barium digermanate (BaGe$_2$O$_5$) (Cmce, #64) by r²SCAN+rVV10 => volume 12 Å^3/atom
WC-type ZrSe by DFT-r2SCAN => volume 20 Å^3/atom
Ga$_5$Ca$_3$ (Cmcm, #63) by DFT-r2SCAN => volume 22 Å^3/atom
Mg2Ni6B (Fm-3m) by DFT-r2SCAN => volume 11 Å^3/atom
Al2SiTe (P-3m1) by DFT-r2SCAN => volume 27 Å^3/atom
Co$_5$Ti$_4$Mg (R$\bar{3}$m, #166) by DFT-PBEsol => volume 13 Å^3/atom
ScRbO$_2$ (P6$_3$/mmc, #194) by DFT-r2SCAN => volume 15 Å^3/atom [experimental value: volume = 14.63 Å³/atom (diffraction)]
PdSeS (P2$_1$2$_1$2$_1$, #19) by r²SCAN+rVV10 => volume 21 Å^3/atom
Ni$_4$Ti$_3$As$_4$ (Immm, #71) by DFT-r2SCAN => volume 14 Å^3/atom
Al$_4$BaS$_7$ (Pmn2$_1$, #31) by DFT-r2SCAN => volume 23 Å^3/atom [experimental value: volume = 22.61 Å³/atom (293 K, diffraction)]
NaSrAs$_3$O$_9$·3H$_2$O (P$\bar{1}$, #2) by r²SCAN0 => volume 12 Å^3/atom
cubic double perovskite barium yttrium ruthenate by DFT-r2SCAN => volume 15 Å^3/atom [experimental value: volume = 14.50 Å³/atom (diffraction)]
V$_3$GeC (Cmcm, #63) by DFT-r2SCAN => volume 12 Å^3/atom
Ni$_2$BaP$_2$ (I4/mmm, #139) by DFT-r2SCAN => volume 18 Å^3/atom
quadruple perovskite V$_4$Mn$_3$CaO$_{12}$ by DFT-r2SCAN => volume 10 Å^3/atom
FeSr$_2$H$_6$ (Fm$\bar{3}$m, #225) by DFT-r2SCAN => volume 11 Å^3/atom
WRu7 (P-6m2) by DFT-r2SCAN => volume 14 Å^3/atom
Co$_4$Mn$_3$Ge (I4/mmm, #139) by DFT-r2SCAN => volume 11 Å^3/atom
Mg$_6$Ge$_2$Si (Immm, #71) by r²SCAN+rVV10 => volume 21 Å^3/atom
Ti4GaC2 (Cmcm) by DFT-r2SCAN => volume 13 Å^3/atom
MoZnSr$_2$O$_6$ (P2$_1$/c, #14) by DFT-r2SCAN => volume 12 Å^3/atom [experimental value: MoZnSr2O6 (I4/m): volume = 12.46 Å³/atom (diffraction)]
CoMn$_8$ (I4/mmm, #139) by DFT-r2SCAN => volume 14 Å^3/atom
ordered CdSnAs$_{1.5}$P$_{0.5}$ (C2, #5) by DFT-HSE06 => volume 28 Å^3/atom
Co$_2$FeB (Pnma, #62) by DFT-r2SCAN => volume 10 Å^3/atom